First-principles data

* tetragonal CoGa2MgRh4 in P4/mmm, +3.6% shear, axes [001] and [110]: DFT (PBEsol) magnetic moment 0.4 μ_B/atom
* cubic nickel(II) orthosilicate in Fd-3m: revM06 magnetic moment 0.6 μ_B/atom
* tetragonal Co3Zn2 in P4/mmm: optPBE-vdW (remark: doubtful) magnetic moment 0.8 μ_B/atom
* tetragonal KOS2V2 in P4/mmm, (001) biaxial strain, ε∥ = +1.6%, ε⊥ = 0: r2SCAN meta-GGA magnetic moment 0.0 μ_B/atom
* TiNiSi-type CoMnSi, uniaxial strain ε = +2% along [010]: LAK magnetic moment 1.3 μ_B/atom
* tetragonal Co4Ir3Ni in P4mm, cell parameters taken from Ir3Co4Pt: DFT (PBEsol) magnetic moment 0.8 μ_B/atom
* rhombohedral CsO2Sm in R-3m: HSE06 hybrid DFT magnetic moment 1.2 μ_B/atom
* tetragonal AlCu2Ti in P4/mmm: DFT (PBEsol) magnetic moment 0.2 μ_B/atom
* orthorhombic Mn4SSe3 in Amm2: HSE06 hybrid DFT (remark: not the ground state) magnetic moment 2.5 μ_B/atom
* tetragonal Ge2NbNi in P4/nmm, AFM, alternating (001) planes: r2SCAN meta-GGA magnetic moment 0.0 μ_B/atom
* orthorhombic Co7Ni5 in Pmm2, uniaxial strain ε = +3% along [001]: HISS magnetic moment 1.6 μ_B/atom
* orthorhombic As2CrMn in Pmn21, ε_biax = -0.5% in the (100) plane: HSE06 hybrid DFT (remark: doubtful: it relaxed to a cell whose proportions differ from the given one's by over 8%) magnetic moment 1.8 μ_B/atom
* TiTe3 in P4/mmm, -1% biaxial strain in the (110) plane: vdW-DF2 magnetic moment 0.5 μ_B/atom
* cubic DyLi2Pb in Fm-3m, cell parameters taken from DyPd2Pb: PBEsol+U magnetic moment 1.0 μ_B/atom
* tetragonal CFe2NiZn in P4/mmm, cell parameters taken from Fe2NiZnN: PBEsol+SOC magnetic moment 0.5 μ_B/atom
* rhombohedral F6FePt in R-3: DFT (PBEsol) magnetic moment 0.5 μ_B/atom
* orthorhombic CoNi4Ru2 in Imm2: r2SCAN meta-GGA magnetic moment 0.6 μ_B/atom
* rhombohedral AgSe2Sm in R-3m: mBEEF magnetic moment 1.2 μ_B/atom
* Fe7Pt2Ni5 in P4/mmm: TASK magnetic moment 1.8 μ_B/atom
* L12 TiCo3 in Pm-3m: TASK (remark: doubtful) magnetic moment 0.7 μ_B/atom
* FeCo4Si in C2/m, on the lattice of FeCo4Ga: DFT (PBEsol) magnetic moment 1.3 μ_B/atom
* tetragonal Ni2Rh5 in I4/mmm, pressure: 2 GPa: optPBE-vdW magnetic moment 0.0 μ_B/atom
* tetragonal Co2Ni5Sn in I4/mmm: MS-B86bl magnetic moment 0.7 μ_B/atom
* trigonal CoFe in P-3m1: PBEsol+SOC magnetic moment 2.2 μ_B/atom [experimental value: Fe0.5Co0.5 (Pm-3m): saturation moment per atom 2.42 μB (magnetization)]